Calculated properties

[PBE+U] Mn3TeO6 in R-3 (remark: not the ground state): magnetic moment = 1.50 Bohr magnetons per atom
[DFT-r2SCAN] TiCl₄ (titanium chloride) in P2/c (remark: doubtful): hole effective mass (harmonic mean over directions) = 1.454 m0
[PET-OMat-S (machine-learned potential)] MoSiC₂ in P4̄m2: atomic volume = 11.7 A^3/atom
[PET-OMat-S (machine-learned potential)] GeSc2Se2Te2 in I-4m2, -1% biaxial strain in the (001) plane: atomic volume = 26.1 A^3/atom
[DFT-PBE] Ca3WO6 in P21/c, +1.6% biaxial strain in the (001) plane: average of the two in-plane principal stresses (tension taken as positive) = 3.725 GPa
[MACE-MPA-0 (machine-learned potential)] delafossite CuInO₂: E_form = -1.28 eV atom⁻¹
[optB86b-vdW] Zr₃VC₂N₂ in R3m (remark: doubtful: it includes the strain energy of another functional's geometry): E_form = -1.29 eV atom⁻¹
[DFT-PBEsol] AgNiAsCl in R3m, +1.6% biaxial strain in the (0001) plane: DOS near EF (about ±0.2 eV) = 0.595 states/eV per atom, average Fermi velocity = 3.367 10⁵ m/s, strain energy = 2.386 meV atom⁻¹, average of the two in-plane principal stresses (tension taken as positive) = 1.169 GPa
[PET-MAD-S 1.6 (machine-learned potential)] KSc2AgSe4 in P2/m: E_form = -1.53 eV atom⁻¹
[MS2] purple plague (AuAl₂), at 8 GPa: DOS near EF (about ±0.2 eV) = 0.287 states/eV per atom, average Fermi velocity = 11.21 10⁵ m/s
[vdW-DF-C09] LiMo₃Se₆ (lithium molybdenum selenide) in P3̄m1: E_form = -0.54 eV atom⁻¹
[DFT-PBEsol] intermetallic MoOsHgZn in P4mm, at 8 GPa: DOS near EF (about ±0.2 eV) = 0.727 states/eV per atom, average Fermi velocity = 4.564 10⁵ m/s
[DFT (LDA)] NbS₂ (niobium sulfide), free-standing 2D crystal: WF = 6.33 eV
[DFT-r2SCAN] In₃As₂Sb in Cm: atomic volume = 30.7 A^3/atom
[DFT-PBE] MnFeB₈ (manganese iron boride) in P2/m, -2% uniaxial strain along [001]: DOS near EF (about ±0.2 eV) = 0.167 states/eV per atom, spin polarization around the Fermi energy = -14.90 %, maximum spin magnetic moment on a single atom = 0.476 Bohr magnetons, strain energy = 7.660 meV atom⁻¹, uniaxial stress (tension positive) = -17.38 GPa
[AM05] fcc Fe in Fm-3m (remark: not the ground state; doubtful): atomic volume = 9.8 A^3/atom [observed: volume 11.58 Å³/atom (diffraction)]
[DFT-PBEsol] intermetallic TaW₄Mo₃ in Cmmm: atomic volume = 15.7 A^3/atom
[DFT-PBEsol] ordered Mg₀.₅Cd₀.₅Te in P4̄m2: atomic volume = 33.8 A^3/atom
[PET-MAD-S 1.6 (machine-learned potential)] intermetallic LuYOsZn in F4̄3m: E_form = -0.39 eV atom⁻¹
[DFT-PBE] Cs₂CuInBr₆ (cesium copper indium bromide) in Fm3̄m: atomic volume = 32.8 A^3/atom
[PW91] AgAlTe2 in I-42d: theoretical band gap = 1.15 eV [observed: band gap 2.27 eV (300 K, room-temperature measurement quoted from Tell et al.)]
[MACE-MPA-0 (machine-learned potential)] WTiO4 in C2/m, -1.5% biaxial strain in the (001) plane, other dimensions held: strain energy = 6.476 meV atom⁻¹, average of the two in-plane principal stresses (tension taken as positive) = -5.581 GPa
[DFT-PBE] intermetallic AgCuAl₂ in Pmm2, +1.5% uniaxial strain along [001]: atomic volume = 15.4 A^3/atom
[LAK] ordered PbS₀.₅Se₀.₅ in P1̄, P-1 order (remark: doubtful: it includes the strain energy of another functional's geometry): E_form = -0.64 eV atom⁻¹
[DFT-r2SCAN] TiSnS4 in Imma: theoretical band gap = 0.16 eV
[Tersoff (force field)] 2H-Si₀.₅Ge₀.₅, +2.4% uniaxial strain along [11-20]: lowest ω_opt(Γ) (< 0 if imaginary) = 123.0 1/cm
[LAK] ScYN₂ (scandium yttrium nitride) in C2/m: hole effective mass (harmonic mean over directions) = 0.383 m0
[PBE+D3] InGa2AlO6 in Cm: theoretical band gap = 1.69 eV
[DFT (LDA)] Mg₂ZnO₃ (magnesium zinc oxide) in I4/mmm, -0.75% biaxial strain in the (001) plane: atomic volume = 9.3 A^3/atom
[DFT-PBE] Zn₃SSe₂ in I4̄m2: atomic volume = 22.6 A^3/atom
[DFT-PBE] AlSb (aluminum antimonide) in F4̄3m, -3% uniaxial strain along [111]: lowest ω_opt(Γ) (< 0 if imaginary) = 307.8 1/cm
[DFT-r2SCAN] Cd2P2O7 in C2/m: hole effective mass (harmonic mean over directions) = 1.470 m0